{"formula": "MgZnCl₄", "sg": "P4̄m2, tetragonal", "case": "uniaxial strain ∥ [110]: -2%", "xc": "rev-vdW-DF2", "volume [Å³ per atom]": 24.9}
{"formula": "Ni₃Au₃InSn", "sg": "Pmm2, orthorhombic", "xc": "DFT-LDA", "volume [Å³ per atom]": 16.1}
{"formula": "BaCaTi₂O₆", "sg": "Amm2, orthorhombic", "case": "(001) biaxial strain, ε = -1%", "xc": "DFT (PBE)", "remark": "without LO-TO splitting", "highest phonon wavenumber at q = 0 (without LO–TO splitting) [cm^-1]": 752}
{"formula": "YScAlN₃", "sg": "Imm2, orthorhombic", "xc": "DFT (PBEsol)", "harmonic average of the effective mass of holes over crystal directions [m₀]": 0.388}
{"formula": "La2FeAlO6", "sg": "R-3", "case": "+1.6% biaxial strain in the (0001) plane", "xc": "PBE+U", "net magnetization [Bohr magnetons per atom]": 0.50}
{"formula": "Ga₃P₂As", "sg": "Imm2, orthorhombic", "xc": "DFT (PBEsol)", "calculated density [g/cm^3]": 4.583, "mean distance to the closest neighbouring atom [Å]": 2.367, "lattice parameter a [Å]": 3.898, "lattice parameter b [Å]": 11.69, "lattice constant c [Å]": 5.505, "average of the 4 shortest interatomic distances from the Ga site [Å]": 2.386}
{"formula": "Ga2AlN3", "sg": "P3m1", "xc": "DFT (PBE)", "bulk modulus B [GPa]": 180}
{"formula": "TiSi2O6", "sg": "C222", "case": "at 3 GPa", "xc": "SevenNet-0 (machine-learned potential)", "volume [Å³ per atom]": 15.6}
{"formula": "PtSSe", "case": "freestanding sheet, strained +2.4% along both in-plane axes", "xc": "HSE06@PBE", "theoretical direct gap E_g,dir [eV]": 2.114}
{"formula": "Sn₅S₃Se₇", "sg": "Cm, monoclinic", "case": "(010) biaxial strain, ε = +1.6%", "xc": "PBE+D3(BJ)", "first-shell Sn bond distance (max.) [Å]": 2.751, "strain component in the direction normal to (010) [%]": -0.591}
{"formula": "spinel Co₃O₄", "case": "(111) biaxial strain, ε = -1.5%", "xc": "DFT (PBEsol)", "remark": "not the ground state", "max. atomic spin moment m_s [Bohr magnetons]": 2.262, "direction-averaged in-plane stress σ_ip (positive for tension) [GPa]": -5.442, "observed": "unstrained Co3O4 (spinel, Fd-3m): ordered moment = 3.26 μB (powder, for Co, 4.2 K, neutron diffraction)"}
{"formula": "GaBP2", "sg": "R3m", "xc": "PET-OMat-S (machine-learned potential)", "heat of formation [eV/atom]": -0.15}